DFT results

Q: What does v2-sregTM give for a neutral Sn vacancy in Cd3SnSe4 (#123) (calculated in a cell of 32 atoms)?
A: The D(E) averaged from about 0.4 eV below to about 0.4 eV above E_F is 0.150 states/eV per atom.

Q: What does r2SCAN give for Fe3CoNi(11-20) surface (#160) (3.7 Å thick layer) (remark: not the ground state; doubtful: it includes the strain energy of another functional's geometry)?
A: The specific surface energy is 2.31 J/m^2.

Task: estimate the r2SCAN result for CaZn4Al2(101) surface (#139) (12.3 Å thick layer).
Answer: mean nearest-neighbour distance 2.626 Å, film thickness (nucleus to nucleus) 10.80 Å and separation of the closest pair of atoms 2.400 Å

Task: estimate the r2SCAN result for a neutral Zr vacancy in CuZr2Sb3 (P-4m2) (24-atom cell).
Answer: D(E) averaged from about 0.4 eV below to about 0.4 eV above E_F 0.504 states/eV per atom

Q: What does vdW-DF3-opt2 give for Zn on the Cd site in Cs2CdS2 (#72) (substitution level 1/6) (remark: doubtful: it includes the strain energy of another functional's geometry)?
A: The substitution energy is -0.30 eV.

Q: What does HSE06 give for Na5AuBr2Cl2 (#12)?
A: The D_calc is 3.548 g/cm³, the mean nearest-neighbour distance is 2.887 Å, the unit cell dimension a is 13.79 Å, the unit-cell parameter b is 4.121 Å, the cell length c is 10.29 Å and the lattice angle β of the conventional cell is 119.8 degrees.

Q: What does SOGGA11 give for Si substituting for Sb in InAlPSb (P2221) (1 in 8)?
A: The calculated E_gap (HOMO-LUMO) is 0.000 eV.

Task: estimate the vdW-DF-C09 result for ZrSn3O8 (#71).
Answer: calculated band-gap energy 1.60 eV

Task: estimate the PBEsol result for Mn on the Fe site in FeRhNi6 (#123) (substitution level 1/4).
Answer: D(E) averaged from about 0.4 eV below to about 0.4 eV above E_F 1.304 states/eV per atom, degree of spin polarisation around E_F -42.37 %, net spin magnetic moment per cell 30.98 μB and largest on-site spin moment 3.283 μB

Q: What does r2SCAN+rVV10 give for a neutral Al vacancy in ScNiAlO4 (#74) (calculated in a cell of 28 atoms) (remark: not the ground state)?
A: The calculated widest band gap in the vicinity of the Fermi level is 0.667 eV and the calculated E_gap (HOMO-LUMO) is 0.000 eV.

Task: estimate the PET-MAD-S 1.6 (machine-learned potential) result for Si3CN4 (#6).
Answer: shear modulus (VRH average) 105.1 GPa, Young's modulus E in the Hill approximation 252.1 GPa, highest phonon frequency at q = 0 for the cell used in the calculation 1102 1/cm, alloy formation enthalpy from the Pnnm parent compounds CN and SiN 157.0 meV atom⁻¹, Poisson's ratio (Hill) 0.200 and v_L (polycrystal) 9.683 km/s

Task: estimate the HSE06+D3 result for Se on the S site (site 2 of 3) in P2S5 (#15) (substitution level 1/40).
Answer: unit cell dimension a 12.52 Å, unit-cell parameter b 6.544 Å, cell length c 9.754 Å, average distance from the dopant site to its nearest neighbor 2.051 Å and change in cell volume per atom 0.460 %

Task: estimate the sX-LDA result for the (110) surface of In2GeS (I-42d) (4.2 Å film).
Answer: ionization potential (IP) 5.27 eV

Q: What does r2SCAN+D3(BJ) give for TiPt3S3TeSe4 (Cm)?
A: The D_calc is 7.607 g/cm³, the mean nearest-neighbour distance is 2.446 Å, the unit cell dimension a is 23.17 Å, the unit-cell parameter b is 3.642 Å, the cell length c is 6.194 Å and the lattice angle β of the conventional cell is 101.6 degrees.

Q: What does r2SCAN give for CaIrZn2 (#63)?
A: The D(E) averaged from about 0.4 eV below to about 0.4 eV above E_F is 0.414 states/eV per atom.

Q: What does PBEsol give for Sn on the Cu site (site 3 of 3) in η2-AlCu (substitution level 1/15) (remark: doubtful)?
A: The substitution energy is 2.60 eV.

Task: estimate the MS-B86bl result for Al on the Sn site in AgCu4Sn (#216) (substitution level 1/4).
Answer: D(E) averaged from about 0.4 eV below to about 0.4 eV above E_F 0.369 states/eV per atom

Q: What does BEEF-vdW give for CdHg4SeS4 (#1)?
A: The formation energy per atom is -0.18 eV per atom.

Task: estimate the HSE06 result for Cu4Cd2SiGeSe4Te4 (P1).
Answer: D_calc 5.676 g/cm³, mean nearest-neighbour distance 2.468 Å, unit cell dimension a 7.093 Å, unit-cell parameter b 7.193 Å, cell length c 8.454 Å and average distance from Si to its 4 nearest neighbors 2.422 Å

Task: estimate the PBEsol result for the (11-20) surface of CuGaSn (R-3m) (10.7 Å film) (remark: doubtful).
Answer: D(E) averaged from about 0.2 eV below to about 0.2 eV above E_F 0.354 states/eV per atom

In experiments on undoped SrTiO3 (perovskite, I4/mcm), the band gap is 3.26 eV (single crystal, 3 K, optical absorption).
Task: estimate the DD-RSH-CAM result for Ge on the Ti site in tetragonal SrTiO3 (#140) (substitution level 1/8).
Answer: calculated widest band gap in the vicinity of the Fermi level 4.516 eV and calculated E_gap (HOMO-LUMO) 4.516 eV

Task: estimate the SCAN+rVV10 result for ZrNiCuSi2(100) surface (#119) (3.7 Å thick layer).
Answer: E_vac − E_F 4.02 eV

Q: What does PBEsol give for S on the F site in PdNF (#2) (substitution level 1/12)?
A: The unit cell dimension a is 3.018 Å, the unit-cell parameter b is 5.079 Å, the cell length c is 5.658 Å, the average distance from the dopant site to its nearest neighbor is 2.242 Å and the change in cell volume per atom is 1.171 %.

Q: What does HSE06 give for a 2D sheet of HgPH3 (#11) (1L nanosheet)?
A: The ionization potential (IP) is 5.91 eV.